strontium disilicide (space group P4₃32) | PBEsol | computed band-gap energy 0.00 eV; vs experimental value: band gap 0.04 eV (SrSi2 type, thermal gap from carrier density at 180-300 K, Hall carrier density)
α-gallium(III) oxide(101̄1) (space group R3̄c), d_slab = 8.4 Å | PBE+D3 | computed band-gap energy 1.78 eV; vs experimental value: bulk Ga2O3 (α, corundum, R-3c): band gap 5.1 eV
zinc telluride (space group P6₄22) | PBEsol | computed band-gap energy 0.45 eV; vs experimental value: ZnTe (cubic, F-43m): band gap 2.26 eV (300 K)
ordered In₀.₅Ga₀.₅N(010) (space group Pmc2₁), d_slab = 11.7 Å | PBE0@PBE | computed band-gap energy 2.08 eV; vs experimental value: In0.5Ga0.5N (alloy, wurtzite, P63mc): band gap 1.75 eV (film, 295 K, optical absorption)
thortveitite-type indium disilicate(110), d_slab = 5.2 Å | HSE06@PBE | computed band-gap energy 3.89 eV
La₂GeBr₂ (space group R3̄m), isolated sheet, 1 layer thick | r2SCAN+D3(BJ) | computed band-gap energy 0.67 eV
ZnNiTe2 (space group P-3m1), (10-10) surface, 7.3 Å film | PBEsol | computed band-gap energy 0.00 eV
Zr₂Al(101) (space group I4/mcm), d_slab = 8.5 Å | PBE | computed band-gap energy 0.00 eV; vs experimental value: bulk Zr2Al (phase not stated): band gap 0 eV (metallic, no gap)
BaSe2 (space group C2/c), (010) surface, 12.0 Å film | HSE06@PBE | computed band-gap energy 1.57 eV
skippenite (Bi₂Se₂Te) | HSE06@PBE | computed band-gap energy 0.94 eV; vs experimental value: Bi2Se2Te (alloy, R-3m): band gap 0.25 eV (ARPES at 10-80 K)
karrooite (MgTi2O5) (space group Cmcm) | PBE | computed band-gap energy 2.85 eV; vs experimental value: band gap 3.4 eV (pseudobrookite)
ordered Ge₀.₂₅Si₀.₇₅(112̄0) (space group R3m), 15.5 Å thick hydrogen-passivated film | HSE06@PBE | computed band-gap energy 1.44 eV
monoclinic hafnia(010) (space group P2₁/c), d_slab = 7.7 Å | r2SCAN | computed band-gap energy 2.36 eV; vs experimental value: bulk HfO2 (monoclinic, P21/c): band gap 6.0 eV (approximate)
LiCa₂Ag₃ (space group P3̄m1) | r2SCAN | computed band-gap energy 0.00 eV
silicon(001), 20.5 Å thick hydrogen-passivated film | HSE06@PBE | computed band-gap energy 1.46 eV; vs experimental value: bulk Si (Fd-3m): band gap 1.1 eV (bulk)
rhombohedral LAO (space group R3̄c) | GW (G0W0@PBE) | computed band-gap energy 5.94 eV; vs experimental value: band gap 5.6 eV (single crystal, optical measurement)
MoSSe (space group Cm), isolated sheet, thickness of 5 layers | HSE06@PBE | computed band-gap energy 1.27 eV; vs experimental value: MoSSe (Janus 1H monolayer, P3m1): optical gap 1.75 eV (monolayer, 77 K, photoluminescence)
B3Sb2As (space group Imm2), (100) surface, 7.2 Å film | PBE0@PBE | computed band-gap energy 1.74 eV
CsRbSnI₂Br₄ (space group I4̄m2) | revTPSS | computed band-gap energy 1.02 eV
rhombohedral molybdenum disulphide, isolated sheet, 1 layer thick | HSE06@PBE | computed band-gap energy 2.30 eV
alpha-tin(II) sulfide(110), d_slab = 5.7 Å | HSEsol | computed band-gap energy 1.43 eV; vs experimental value: bulk SnS (orthorhombic, Pnma): band gap 1.1 eV (approximate)
Li₃Al₂GaS₆ (space group C2) | LDA | computed band-gap energy 1.77 eV
ordered Sc₀.₂₅In₀.₂₅Al₀.₅N (space group Pm) | GW (G0W0@PBE) | computed band-gap energy 3.08 eV
WReS₄, isolated sheet | HSEsol | computed band-gap energy 0.00 eV
ScSbSe₂Te (space group R3m), isolated sheet, thickness of 2 layers | rev-vdW-DF2 | computed band-gap energy 0.00 eV
BYNO(110) (space group Fm3̄m), d_slab = 12.0 Å | HSE06@PBE | computed band-gap energy 3.91 eV; vs experimental value: bulk Ba2YNbO6 (Fm-3m): band gap 3.8 eV (powder, diffuse reflectance)
SnGeBi4Te8 (space group P-1) | HSE06@PBE | computed band-gap energy 0.76 eV
MgZnCdO3 (space group Cm) | HSEsol | computed band-gap energy 2.29 eV
W₂CrMoO₁₂ (space group Pmm2) | PBE0 | computed band-gap energy 2.86 eV
SnSe, (110) film, about 11 Å thick | HSE06 | computed band-gap energy 0.00 eV
chalcopyrite MgSnAs₂(110), d_slab = 4.3 Å | PBE | computed band-gap energy 1.26 eV
W₃Ge₂Si₄(100) (space group C2/m), d_slab = 11.8 Å | PBE | computed band-gap energy 0.00 eV